First-principles data

| compound | space group | functional | formation energy per atom [eV/atom] | measured |
|---|---|---|---|---|
| ZnFeRbAs₂ | I-4m2, no. 119 | r2SCAN+rVV10 | -0.4 | - |
| ZnFeOCl3 | P-4m2 | r2SCAN+U+rVV10 | -1.3 | - |
| Al₂Pt₂CoMn | P4/mmm, no. 123 | r2SCAN | -0.8 | - |
| Cs2Co2O5 | P63 | r2SCAN+U | -1.2 | - |
| ordered K₀.₅Na₀.₅O | P6₃/mmc, no. 194 | HSE06 | -1.0 | - |
| Cu₃Cs₃Sb₂ | R-3m, no. 166 | HSE06 | -0.3 | - |
| Cr₆In₂Se₅S₇ | Imm2, no. 44 | r2SCAN | -0.9 | - |
| SnTe | Pnma, no. 62 | rev-vdW-DF2 | -0.3 | SnTe (Fm-3m): formation enthalpy = -60.67 kJ/mol |
| AlPt₂ | Fm-3m, no. 225 | PBE | -0.8 | AlPt2 (Pmma): formation enthalpy = -264 kJ/mol, or -0.9121 eV/atom (quoted from the de Boer 1988 and Pretorius 1991 compilations) |
| TiCl₃ | P6₃22, no. 182 | PBE | -1.6 | TiCl3 (phase not stated): formation enthalpy = -172.3 kcal/mol (298 K, reduction equilibria) |
| TiO₂ | Fd-3m, no. 227 | HSE06 | -3.1 | TiO2 (phase not stated): formation enthalpy = -944.7 kJ/mol, or -3.264 eV/atom (298 K) |
| SnRa₂Cs₄As₄ | Cc, no. 9 | r2SCAN+rVV10 | -0.8 | - |